DFT results

1. orthorhombic FePtNi2 (110) (Imma), 8.5 Å film: DFT-PBEsol average DOS within approximately ±0.2 eV of the Fermi level 0.859 states/eV per atom, spin polarization near the Fermi level -60.24 %, highest spin moment of any atom 3.015 μ_B
2. rhombohedral CoCO3 (R-3c): DFT-PBE (remark: not the ground state) magnetic moment per atom 0.60 μ_B/atom
3. hexagonal LaScO3 (P6_3/mmc): MACE-MPA-0 (machine-learned potential) cell volume per atom 15.2 Å3/atom; vs experiment: LaScO3 (Pnma): volume 13.31 Å³/atom (diffraction)
4. hexagonal Hg3AsSe4I (P6_3mc), 2D sheet, 1 layer: revPBE+D3 calculated bandgap energy 2.10 eV; vs experiment: bulk Hg3AsSe4I (P63mc): band gap 2.13 eV (optical absorption)
5. TaNb3P4 (Pmm2): DFT-r2SCAN (remark: doubtful) formation energy per atom -1.08 eV per atom
6. rhombohedral ordered W0.8Mo0.2 (R-3m), vanadium at the Mo position, 1 in 7: PET-MAD-S 1.6 (machine-learned potential) substitutional energy -0.43 eV
7. rhombohedral BiRuO3 (R3c), Mg at the Bi position (Mg_Bi), 1 in 6: AM05 average DOS within approximately ±0.4 eV of the Fermi level 0.682 states/eV per atom
8. trigonal GeSSe (P3m1), 2D sheet, 2 layers: HSE03 ionization potential 6.20 eV
9. orthorhombic ordered Zr0.5Ti0.5Si (Pmn2_1): DFT-PBEsol average DOS within approximately ±0.2 eV of the Fermi level 0.304 states/eV per atom
10. In2AsSb (P3m1): r2SCAN+D3(BJ) cell volume per atom 31.3 Å3/atom
11. orthorhombic Li2SiO3 (110) (Cmc2_1), 4.7 Å film: rigid-ion Morse (force field) surface formation energy 1.00 J/m²
12. orthorhombic Nb2SC (Imm2): DFT-PBE cell length a 3.065 Å, unit-cell edge length b 3.182 Å, c 11.11 Å, density 7.045 g/cm^3, mean NN distance 2.344 Å, shortest interatomic contact 2.279 Å